Simulation summary

formula	space group	case	experiment	method	result
monoclinic AgSnZnMnSe4	C2, #5	parallel magnetic moments	-	DFT (LDA)	net magnetic moment 0.51 μB/atom
monoclinic C18H8N4O2	C2/m, #12	under 2 GPa	-	DD-r2SCANH	calculated band gap 3.57 eV
Nb4CuTe8	F-43m	-	-	DFT-r2SCAN	formation energy -0.45 eV/atom
Zr4CrMn3	P4/mmm	-	-	PET-OMat-S (machine-learned potential)	elastic constant C44 27.43 GPa; Poisson's ratio (Hill average) 0.356; longitudinal speed of sound in a polycrystal 4.888 km/s; transverse speed of sound in a polycrystal 2.312 km/s; elastic Debye temperature 303.8 K
triclinic C14H14N4O6	P-1, #2	-	-	GLLB-SC	calculated band gap 4.19 eV
Fe2Pd3Ni3	Pm	-	-	DFT-PBEsol	lattice constant a 4.426 Å; lattice constant b 2.636 Å; lattice constant c 8.642 Å; density 10.22 g/cm³; mean distance to the nearest neighbour 2.511 Å; β of the conventional cell 102.0 °
trigonal CaCd2P2	P-3m1, #164	+2% (0001) biaxial strain	unstrained CaCd2P2 (P-3m1): volume 22.28 Å³/atom (diffraction)	PET-MAD-S 1.6 (machine-learned potential)	volume 23.0 Å³/atom
hexagonal Sb2Te	P-3m1	+3% uniaxial strain along [11-20]	-	HSE06+D3(BJ)	calculated band gap 0.00 eV